Calculated properties

| formula | symmetry | case | experimental value | theory | theoretical band-gap energy [eV] |
|---|---|---|---|---|---|
| PtS2Se2Sn | #164 | - | - | rVV10 | 0.00 |
| As2MgO6 | #162 | -2.4% uniaxial strain along [11-20], other dimensions held | - | DD-r²SCANH | 7.48 |
| Pt2SbTi2Tl | #122 | - | - | HSE06 hybrid DFT | 1.16 |
| PdTiZr | #129 | +1.6% biaxial strain in the (001) plane | - | HSE06 hybrid DFT | 0.00 |
| RuAl | R-3m | - | RuAl (Pm-3m): band gap 0 eV (metallic, no gap) | DFT (PBEsol) | 0.00 |
| 2H-WS2 | P63/mmc | +2.25% shear strain between [11-20] and [0001] | unstrained WS2 (2H, P63/mmc): band gap 1.35 eV | rev-vdW-DF2 | 0.97 |
| LuNaO2 | #194 | - | - | WC | 3.43 |
| CaSnN2O8 | C2/m | - | - | HSE06 hybrid DFT | 4.70 |
| Cd2O6SbY | #146 | - | - | GAM | 2.17 |
| antiperovskite BiCa3N | #221 | - | - | mBJ | 0.97 |
| CaSb2S3O | Cm | - | - | DFT (PBEsol) | 1.48 |
| Sr2Li2CoO2S2 | I4/mmm | +0.75% uniaxial strain along [001] | - | HSE06 hybrid DFT | 0.00 |